First-principles data

With r2SCAN+rVV10, we obtain for Cs2PbHgF6 [Fm-3m] a volume of 20.4 Å³/atom. Calculations on BiIrS3 [R-3, No. 148] with rev-vdW-DF2 yield a net magnetic moment of 0.00 μB/atom. With DFT-PBE, we obtain for spinel MgSc2S4 (no spin) a volume of 21.9 Å³/atom. When MgSc2S4 (Fd-3m) is measured, the volume is 21.43 Å³/atom (diffraction). Calculations on SmMoO4Cl [C2/m] with DFT (r2SCAN) yield a volume of 18.2 Å³/atom. With DFT (r2SCAN), we obtain for LiCaAlAs2 [P3m1, No. 156] a volume of 21.1 Å³/atom. With hybrid DFT (HSE06), we obtain for HfO2 [P4/nbm, No. 125] a volume of 10.9 Å³/atom. Experiment gives HfO2 (P21/c) a volume of 11.53 Å³/atom (diffraction). With DFT (r2SCAN), we obtain for Sr2IrSi5 [Amm2, No. 38] a net magnetic moment of 0.00 μB/atom. Calculations on Cs2AgAuCl6 [I4/mmm, No. 139] with r2SCAN+rVV10 yield a density of 4.57 g/cm³, an energy above competing phases of -16 meV/atom and a cohesive energy of 3.02 eV/atom. Calculations on CsCrP2S7 [C2] with DFT-PBE yield a formation energy of -0.59 eV/atom. Calculations on KSn2As2 [P63/mmc] with DFT (r2SCAN) yield a shear modulus of 11 GPa and a Young's modulus of 29 GPa. With hybrid DFT (HSE06), we obtain for Sr2BeP2 [Cmc21, No. 36] a volume of 24.6 Å³/atom. With r2SCAN+rVV10, we obtain for NbBr4 [Cc, No. 9] (no spin) a volume of 28.3 Å³/atom. When NbBr4 (C2/m) is measured, the volume is 28.93 Å³/atom (298 K, diffraction). Calculations on Cs2ZnSiS4 [Imm2, No. 44] with hybrid DFT (HSE06) yield a net magnetic moment of 0.00 μB/atom. With optB86b-vdW, we obtain for BIBO (BiB3O6) a net magnetic moment of 0.00 μB/atom. Calculations on BaLaTe2 [R-3m, No. 166] with DFT-PBE yield a volume of 38.3 Å³/atom. Calculations on BaBr6 [I4/mcm] with DFT (r2SCAN) yield a net magnetic moment of 0.00 μB/atom. Calculations on Cr4MnCoC2 [Pmc21] with DFT-PBE yield a density of 7.56 g/cm³, a cohesive energy of 5.21 eV/atom and a states at Fermi level of 0.92 per eV per atom. With DFT (r2SCAN), we obtain for RbIrF4 [C2/c, No. 15] a density of 6.43 g/cm³, an energy above competing phases of 79 meV/atom and a cohesive energy of 3.99 eV/atom. With DFT (r2SCAN), we obtain for Na2MgGeS4 [Pc, No. 7] a formation energy of -1.15 eV/atom. Calculations on K3Li3P2 [R-3m, No. 166] with LAK yield a net magnetic moment of 0.00 μB/atom. Calculations on Sr2MnSbO6 [I4/m, No. 87] with DFT-PBE yield a volume of 12.9 Å³/atom. With r2SCAN+U, we obtain for CaFeO3 [Imma, No. 74] a volume of 10.7 Å³/atom. With DFT (r2SCAN), we obtain for Co4Fe3Cr5S16 [P2, No. 3] a volume of 17.3 Å³/atom. Calculations on AuInSn [F-43m, No. 216] with DFT (r2SCAN) yield a volume of 24.4 Å³/atom. Calculations on K2SrFeH6 [Fm-3m, No. 225] with DFT-PBE yield a formation energy of -0.18 eV/atom. With r2SCAN+rVV10, we obtain for FeTaCl7 [P42/mmc, No. 131] a density of 3.43 g/cm³, an energy above competing phases of 54 meV/atom and a cohesive energy of 3.93 eV/atom. Calculations on Na2Cd [Ibam, No. 72] with r2SCAN+rVV10 yield a volume of 30.1 Å³/atom. With PBE force theorem, mean field, we obtain for Mn2Co3NiGe2 [P-4m2, No. 115] (transition: Curie) a mean-field Curie temperature by the force theorem of 1115 K. Calculations on BaSr2S4 [Immm] with DFT (r2SCAN) yield a density of 3.61 g/cm³, an energy above competing phases of 79 meV/atom and a cohesive energy of 4.54 eV/atom. With r2SCAN+rVV10, we obtain for HfGeF8 [P42/m, No. 84] a density of 4.26 g/cm³, an energy above competing phases of 30 meV/atom and a cohesive energy of 5.10 eV/atom. Calculations on Ba2Mn2SnAs4 [Ibam, No. 72] with DFT (r2SCAN) yield a volume of 26.8 Å³/atom. With HSEsol, we obtain for CsPt2Se2 [R-3m, No. 166] a calculated band gap of 1.80 eV.